Calculated properties

Formula & Symmetry & System & expt. & Functional & Remark & Result \\
\hline
KO & Cmce & - & formation enthalpy = -494.1 kJ/mol for K2O2 (298.15 K) & PBEsol & - & enthalpy of formation -1.13 eV atom⁻¹ \\
TiSeS & Imma & 1 + 1 superlattice & - & WC & - & calculated bandgap energy 0.00 eV \\
TaSbRh6 & P4/mmm & 1 + 1 superlattice & - & PBEsol & - & enthalpy of formation -0.46 eV atom⁻¹ \\
Sr$_{4}$NiCo$_{3}$ & Pmm2 & - & - & PBEsol & - & net magnetization 0.30 μB/atom \\
In$_{3}$GaTe$_{2}$S$_{2}$ & Pm & - & - & PBEsol & - & effective mass of electrons 0.21 mₑ \\
MgSe & P4$_{2}$/mnm & - & MgSe (phase not stated): formation enthalpy = -65.2 kcal/mol (298 K) & LDA & doubtful: it includes the strain energy of another functional's geometry & enthalpy of formation -1.20 eV atom⁻¹ \\
BeHgSiGeAs$_{4}$ & P2 & 2 + 2 superlattice & - & r²SCAN & - & atomic volume 21.9 Å³ per atom \\
VPdAu & Pmmm & 1 + 1 superlattice & - & PBEsol & - & enthalpy of formation -0.19 eV atom⁻¹ \\
CaMg$_{2}$Se$_{3}$ & P-3m1 & - & - & SCAN & - & calculated bandgap energy 2.88 eV \\
Zn$_{2}$C$_{3}$ & C2/m & - & - & HSE06 & doubtful & calculated bandgap energy 1.48 eV \\
NbW2Al & P4/mmm & - & - & RPA@r²SCAN & - & enthalpy of formation 0.08 eV atom⁻¹ \\
Ag$_{2}$SiTeSe$_{2}$ & Cmc2$_{1}$ & - & - & HSE06 & - & optical absorption threshold at 10 per micron 2.616 eV; power reflection coefficient at 589 nm 25.11 %; refractive index n (λ = 589 nm) 2.999; imaginary part of the refractive index at 589 nm 0.158; refractive index n (λ = 193 nm) 2.044; imaginary part of the refractive index at 193 nm 1.760 \\
InGa$_{3}$PNAs$_{2}$ & Pmm2 & 1 + 1 superlattice & - & HSE06 & doubtful: it includes the strain energy of another functional's geometry & enthalpy of formation -0.22 eV atom⁻¹ \\
In2SeS & - & sheet, two layers, turned 180°, S over Se & - & r²SCAN+D3(BJ) & doubtful & CBM depth below vacuum 4.27 eV \\
BaCaMg4Sb4 & Cmmm & 1 + 1 superlattice & - & HSE06 & - & optical absorption threshold at 10 per micron 2.044 eV; power reflection coefficient at 589 nm 41.50 %; refractive index n (λ = 589 nm) 4.534; imaginary part of the refractive index at 589 nm 0.614; refractive index n (λ = 193 nm) 0.987; imaginary part of the refractive index at 193 nm 2.194 \\
Ba2CuAgSb2 & P-6m2 & 1 + 1 superlattice & - & PBEsol & - & Debye temperature from elastic constants 226.1 K \\
UPS & P4/nmm & - & a = 3.813, c = 7.981 Å (diffraction) & PBEsol & - & ρ 9.335 g/cm³; mean nearest-neighbour distance 2.673 Å; a 3.713 Å; lattice parameter c 7.767 Å; avg. distance from P to its 8 NNs 2.746 Å \\
VCoIrSi$_{3}$ & R3m & 1 + 1 superlattice & - & PBEsol & - & enthalpy of formation -0.52 eV atom⁻¹ \\
CaCu2O3 & Pmmn & - & - & HSE06 & - & enthalpy of formation -1.28 eV atom⁻¹ \\
Ir$_{2}$GaSn & P-6m2 & - & - & PET-OMat-S (machine-learned potential) & - & polycrystalline shear modulus in the Voigt-Reuss-Hill approximation 46.28 GPa; Hill Young's modulus E$_{H}$ 126.1 GPa; C11 170.9 GPa; C12 133.3 GPa; C13 125.6 GPa; C33 292.1 GPa \\
rock salt ZnSe & - & - & ZnSe (F-43m): band gap = 2.7 eV (p-type) & r²SCAN+D3(BJ) & - & calculated bandgap energy 0.00 eV \\
inverse perovskite Sr$_{3}$SnO & - & - & - & BEEF-vdW & - & enthalpy of formation -1.55 eV atom⁻¹ \\
Ba$_{2}$Zn & I4/mmm & - & - & r²SCAN & - & atomic volume 43.7 Å³ per atom \\
VWNi8 & Pmmm & 1 + 1 superlattice & - & PBEsol & - & atomic volume 11.1 Å³ per atom \\